Calculated properties

Rb2InAlSe4 (rubidium indium aluminum selenide) [No. 121] | PBEsol | elastic constant C13: 8.83 GPa | elastic constant C33: 77.95 GPa | elastic constant C44: 10.77 GPa
manganese mononitride [No. 186] | PBEsol | volume: 9.5 Å³ per atom
alpha-SnSe [Pnma] | r2SCAN+rVV10 | volume: 27.3 Å³ per atom [measured: SnSe (Fm-3m): volume 27.27 Å³/atom (diffraction)]
KLaHf2O6 [P4/mmm] | PBEsol | volume: 13.6 Å³ per atom